Computed values

Q: What does HSE06 hybrid DFT give for orthorhombic MoAu<sub>5</sub> (Cmmm, no. 65) (remark: not the ground state)?
A: The magnetization M is 0.60 μB per atom.

Task: estimate the DFT (PBEsol) result for tetragonal NiAu (P4/nmm, no. 129).
Answer: magnetization M 0.25 μB per atom

Q: What does rMS-RPBEl give for Gd3ScO (Pm-3m) (+2.4% biaxial strain in the (001) plane, other dimensions held) (remark: not the ground state)?
A: The magnetization M is 4.48 μB per atom.

Task: estimate the MS1 result for TiCo3Al2 (P4/mmm).
Answer: magnetization M 0.23 μB per atom

Q: What does r2SCAN meta-GGA give for D03 Fe3Ga (Fm-3m) (+4.5% shear strain between [001] and [110])?
A: The magnetization M is 1.91 μB per atom.

Q: What does DFT-LDA give for Ba2RuAlO6 (Fm-3m) (+3% shear strain between [110] and [001]) (remark: not the ground state)?
A: The magnetization M is 0.22 μB per atom.

Task: estimate the r2SCAN meta-GGA result for cubic Fe<sub>3</sub>Zn (Pm-3m, no. 221).
Answer: magnetization M 1.95 μB per atom

Q: What does r2SCAN meta-GGA give for rhombohedral lanthanum iron oxide (-2.4% (0001) biaxial strain)?
A: The magnetization M is 0.92 μB per atom.
When unstrained LaFeO3 (orthorhombic perovskite, Pnma) is measured, the saturation moment per atom is 0.0088 μB (single crystal, in a saturating field, weak ferromagnetic moment of canted antiferromagnet, bulk).

Task: estimate the HSE06 hybrid DFT result for tetragonal VTa<sub>5</sub>Pt<sub>2</sub> (P-4m2, no. 115).
Answer: magnetization M 0.13 μB per atom

Task: estimate the optB88-vdW result for L12 MnNi<sub>3</sub> (Pm-3m, no. 221) (+1% uniaxial deformation along [110]).
Answer: magnetization M 1.19 μB per atom
As measured, unstrained MnNi3 (Cu3Au(L1_2) type, ordered, Pm-3m) has a saturation moment per atom of 1.1 μB (extrapolated to 0 K, highest reported value).

Q: What does r2SCAN+rVV10 give for trigonal NbReSeTe<sub>3</sub> (P3m1, no. 156) (remark: doubtful: two programs disagree under rVV10)?
A: The magnetization M is 0.22 μB per atom.

Task: estimate the r2SCAN meta-GGA result for tetragonal Fe<sub>2</sub>CoGe (P4/mmm, no. 123) (+1% (100) biaxial strain).
Answer: magnetization M 1.83 μB per atom
Experiment gives unstrained Fe2CoGe (F-43m) a saturation moment per atom of 1.35 μB (polycrystal, 5 K, SQUID magnetometry at 5 T).

Task: estimate the r2SCAN meta-GGA result for tetragonal Mn<sub>2</sub>InSn (P4/mmm, no. 123) (remark: not the ground state).
Answer: magnetization M 1.96 μB per atom

Task: estimate the r2SCAN meta-GGA result for hexagonal Fe<sub>3</sub>Cu (P6<sub>3</sub>/mmc, no. 194).
Answer: magnetization M 2.10 μB per atom

Task: estimate the DFT (PBEsol) result for MnAlTe (F-43m) (remark: not the ground state).
Answer: magnetization M 1.24 μB per atom

Q: What does OFR2 give for HfFe5 (F-43m) (+1.2% uniaxial strain along [110])?
A: The magnetization M is 1.85 μB per atom.